DFT results

| crystal | symmetry | method | result | measured |
|---|---|---|---|---|
| monoclinic CuInF4 | C2/m, No. 12 | DFT-PBEsol | a-axis length 6.904 Å; unit cell dimension b 7.327 Å; cell length c 3.351 Å | - |
| orthorhombic MnCoSi | Pnma, No. 62 | DFT (LDA) | a-axis length 5.495 Å; unit cell dimension b 3.551 Å; cell length c 6.676 Å; mass density 7.240 g cm⁻³; average nearest-neighbor distance 2.269 Å; average distance from Co to its 4 nearest neighbors 2.213 Å | a = 5.835 Å (powder, Guinier X-ray diffraction, on the paper's own axes) |